Calculated properties

Crystal, Symmetry, Case, Theory, Remark, Result, measured
Na3BiSe4, "I-43m, No. 217", "neutral Se_{Bi}, 32 atoms/cell", rSCAN, -, calculated largest energy gap near the Fermi level 0.961 eV; calculated energy gap between occupied and unoccupied states 0.000 eV, -
Al6PAs3Sb2, "P1, No. 1", "Te_{As} (site 3 of 3), site fraction 1/9", PBEsol, -, calculated largest energy gap near the Fermi level 0.710 eV; calculated energy gap between occupied and unoccupied states 0.000 eV, -
Cd3Ga2O6, "Cm, No. 8", "neutral Va_{O} (site 2 of 6), 33 atoms/cell", PBE0, -, calculated largest energy gap near the Fermi level 2.217 eV; calculated energy gap between occupied and unoccupied states 2.217 eV, -
rhombohedral BaTiO3, -, "K_{Ba}, -1% biaxial strain in the (0001) plane, 1/7 doping", PBE, -, calculated largest energy gap near the Fermi level 2.489 eV; calculated energy gap between occupied and unoccupied states 0.000 eV, "undoped BaTiO3 (perovskite, P4mm): band gap = 3.3 eV (approximate)"
HfS2, -, isolated sheet, HSE06, -, calculated largest energy gap near the Fermi level 2.128 eV; calculated energy gap between occupied and unoccupied states 2.128 eV, -
ZnSnO3, "R32, No. 155", -, LDA, -, calculated largest energy gap near the Fermi level 1.154 eV; calculated energy gap between occupied and unoccupied states 1.154 eV, "ZnSnO3 (R-3): optical gap = 3.7 eV (at an unstated temperature, by optical absorption)"
ordered Ge0.5Si0.5S2, "I-4, No. 82", -, PBE, -, calculated largest energy gap near the Fermi level 2.324 eV; calculated energy gap between occupied and unoccupied states 2.324 eV, -
Y3Sc2InN6, "P2/m, No. 10", "neutral Va_{Y} (site 1 of 2), 24 atoms/cell", PBEsol, -, calculated largest energy gap near the Fermi level 0.819 eV; calculated energy gap between occupied and unoccupied states 0.000 eV, -
α-GeTe, "R3m, No. 160", -, HSE06, doubtful, calculated largest energy gap near the Fermi level 0.913 eV; calculated energy gap between occupied and unoccupied states 0.913 eV, "optical gap = 0.8 eV (crystalline, approximate absorption edge, probably Burstein-shifted above the true gap)"
BiAsO4, "P2_1/c, No. 14", -, HSE06@PBE, -, calculated largest energy gap near the Fermi level 4.798 eV; calculated energy gap between occupied and unoccupied states 4.798 eV, -
InAlPSb, Pmm2, "neutral In-on-Al antisite, 32-atom cell", HSE06@PBE, -, calculated largest energy gap near the Fermi level 0.930 eV; calculated energy gap between occupied and unoccupied states 0.930 eV, -
Hf3S4Se2, -, "Br_{S} (site 3 of 4) in a sheet, site fraction 1/12", r2SCAN, -, calculated largest energy gap near the Fermi level 1.360 eV; calculated energy gap between occupied and unoccupied states 0.000 eV, -
GaSe, -, "Te_{Se} in a sheet, site fraction 1/18", HSE06@PBE, -, calculated largest energy gap near the Fermi level 2.736 eV; calculated energy gap between occupied and unoccupied states 2.736 eV, -
ordered W0.5Mo0.5Se2, "P-3m1, No. 164", -, rev-vdW-DF2, -, calculated largest energy gap near the Fermi level 0.827 eV; calculated energy gap between occupied and unoccupied states 0.827 eV, "W0.5Mo0.5Se2 (monolayer, P63/mmc): optical gap = 1.65 eV (monolayer, 12 K, photoluminescence)"
B3 AlP, -, "Ga_{Al}, site fraction 1/16", PBE, -, calculated largest energy gap near the Fermi level 1.642 eV; calculated energy gap between occupied and unoccupied states 1.642 eV, "undoped AlP (sphalerite, F-43m): band gap = 2.5 eV (298 K)"
ordered ZnS0.5Se0.5, "P3m1, No. 156", -, r2SCAN, -, calculated largest energy gap near the Fermi level 2.090 eV; calculated energy gap between occupied and unoccupied states 2.090 eV, -
B2AlP2Sb, P3m1, -, LDA (VWN), -, calculated largest energy gap near the Fermi level 0.543 eV; calculated energy gap between occupied and unoccupied states 0.543 eV, -
SnGe4SiN8, "C2/m, No. 12", -, r2SCAN, -, calculated largest energy gap near the Fermi level 1.930 eV; calculated energy gap between occupied and unoccupied states 1.930 eV, -
wurtzite SiC, -, "neutral C_{Si}, 36 atoms/cell", SCAN, -, calculated largest energy gap near the Fermi level 2.573 eV; calculated energy gap between occupied and unoccupied states 2.573 eV, "undoped SiC (2H, P63mc): band gap = 3.2 eV"
AgP2BiS6, -, "Pb_{P} (site 1 of 2) in a sheet, site fraction 1/6", HSE06, -, calculated largest energy gap near the Fermi level 1.390 eV; calculated energy gap between occupied and unoccupied states 0.386 eV; largest single-site spin moment (m_max) 0.057 μ_B, -
ordered Sn0.75Si0.25O2, "R-3, No. 148", -, PBE, -, calculated largest energy gap near the Fermi level 0.991 eV; calculated energy gap between occupied and unoccupied states 0.991 eV, -
rhombohedral B4C, "R-3m, No. 166", "N_{C} (2-fold site), site fraction 1/12", HSE06, -, calculated largest energy gap near the Fermi level 1.274 eV; calculated energy gap between occupied and unoccupied states 0.000 eV; cell spin magnetic moment 1 μ_B; largest single-site spin moment (m_max) 0.596 μ_B, "undoped B4C (R-3m): band gap = 2.09 eV (boron carbide, exact stoichiometry not stated; later revised value)"
V2MoO8, -, "Hf_{V} (site 2 of 2) in a sheet, site fraction 1/6", HSE06, doubtful, calculated largest energy gap near the Fermi level 2.775 eV, -
rock-salt PbTe, "Fm-3m, No. 225", -, PBE, -, calculated largest energy gap near the Fermi level 0.732 eV; calculated energy gap between occupied and unoccupied states 0.732 eV, band gap = 0.29 eV (bulk)